Compound & Space group & Case & Method & Result & experiment \\
\hline
Ba2CeBiO6 & R-3 & no spin & r2SCAN+U & volume 16.9 Å³/atom & - \\
hexagonal Bi$_{5}$MgPr$_{3}$ & P6$_{3}$/mcm & compare: mixture & PBEsol against the same mixture & energy in PBEsol above the mixture of its competing phases -2 meV per atom & - \\
triclinic V$_{3}$Li$_{2}$O$_{7}$ & P1 & - & r2SCAN+U & formation energy -2.43 eV/atom & - \\
tetragonal CaK$_{2}$H$_{4}$ & I4/mmm & - & r²SCAN & net magnetic moment 0.00 μB/atom & - \\
monoclinic AlCrO$_{4}$H$_{2}$ & Pm & - & PBEsol+U+V (U and V by linear response) & band gap by PBEsol+U+V 4.70 eV & - \\
AlVO4 & P-1 & - & HSE & theoretical least direct gap 4.75 eV & - \\
TiO2-II & Pbcn & - & GGA-PBE & volume 10.5 Å³/atom & TiO2 (P42/mnm): volume = 10.39 Å³/atom (diffraction) \\
monoclinic TcRbF$_{4}$ & C2/c & - & PBE0 & volume 18.4 Å³/atom & - \\
trigonal CuAs$_{2}$O$_{6}$ & P$\bar{3}$1m & - & GGA-PBEsol & density 5.78 g/cm³; states at Fermi level 0.30 per eV per atom & - \\
Th2ONTe2 & Immm & - & r²SCAN & net magnetic moment 0.00 μB/atom & - \\
RhSnS & P21/c & - & HSE & theoretical least direct gap 0.91 eV & - \\
tetragonal AlKSiS$_{4}$ & P4/nbm & - & r²SCAN & formation energy -1.24 eV/atom & - \\
orthorhombic Ra$_{7}$Sr$_{3}$O$_{20}$ & Pmmm & - & HSE & theoretical band gap 4.05 eV & - \\
UPSe & P4/nmm & - & GGA-PBE & density 9.20 g/cm³; energy above competing phases 29 meV/atom; cohesive energy 5.12 eV/atom; states at Fermi level 2.05 per eV per atom & - \\
monoclinic PdCdF$_{4}$ & P2$_{1}$/c & - & constrained RPA (on PBEsol's bands without spin) & repulsion U in the frontier d bands by constrained RPA 3.3 eV; Hund's coupling J in the frontier d bands by constrained RPA 0.39 eV; ratio U/W of the frontier d bands by constrained RPA 3.14; ratio of the cost of moving an electron between two ions to its orbitals' spread by hopping 3.38 & - \\
hexagonal ZnKAs & P6$_{3}$/mmc & - & HSEsol & theoretical band gap 1.14 eV & - \\
hexagonal CuRbTe & P6$_{3}$/mmc & - & r²SCAN & density 4.95 g/cm³; cohesive energy 3.00 eV/atom & - \\
cubic Tl$_{3}$RbBr$_{4}$ & Pm$\bar{3}$m & no spin & r2SCAN+rVV10 & bulk modulus 20 GPa & - \\
H3AsO4 & P21 & - & r²SCAN & density 2.80 g/cm³; energy above competing phases 49 meV/atom; cohesive energy 3.74 eV/atom & - \\
orthorhombic TiAg$_{2}$Cs$_{2}$Te$_{4}$ & C222 & - & r2SCAN+rVV10 & formation energy -0.87 eV/atom & - \\
FeNi2Pd & I4/mmm & - & r²SCAN & density 9.62 g/cm³; energy above competing phases 73 meV/atom; cohesive energy 4.58 eV/atom; states at Fermi level 0.82 per eV per atom & - \\
alpha-MnSO$_{4}$ & - & - & r2SCAN+U & rise of pressure for each kelvin at fixed volume and 300 K by r2SCAN+U 2.07 MPa/K & - \\
tetragonal RuCa$_{2}$H$_{4}$ & I4/mmm & - & r2SCANh & volume 12.6 Å³/atom & - \\
monoclinic Sn$_{2}$PbIF$_{5}$ & Cm & - & optB86b-vdW & theoretical band gap 2.62 eV & - \\
trigonal NbAuI$_{6}$ & P$\bar{3}$1c & - & HSE & theoretical band gap 0.39 eV & - \\
tetragonal Co$_{2}$ZrSi$_{2}$ & I4/mmm & - & r²SCAN & density 6.63 g/cm³; energy above competing phases -60 meV/atom; cohesive energy 5.64 eV/atom; states at Fermi level 0.41 per eV per atom & - \\
rhombohedral NiLiK$_{3}$Cl$_{6}$ & R$\bar{3}$m & - & r2SCAN+U+rVV10 & largest atomic moment 1.68 μB; magnetisation 0.00 T; lead of parallel spins over the best other order -2 meV per magnetic atom & - \\
wurtzite-stannite SnHgAg$_{2}$Se$_{4}$ & - & - & r2SCAN+rVV10 & shear modulus 11 GPa; Young's modulus 30 GPa & - \\
cubic OsFeU$_{2}$ & P2$_{1}$3 & - & r²SCAN & bulk modulus 149 GPa & - \\
rock-salt TlCl & Fm$\bar{3}$m & - & an optimally tuned hybrid with spin-orbit coupling & theoretical band gap 3.59 eV & TlCl (cubic, Pm-3m): band gap = 3.2 eV \\
Sc3OsCl3 & P21/m & - & r²SCAN & net magnetic moment 0.00 μB/atom & - \\
Mn2O(CN2) & P-6m2 & - & r²SCAN & net magnetic moment 0.00 μB/atom & - \\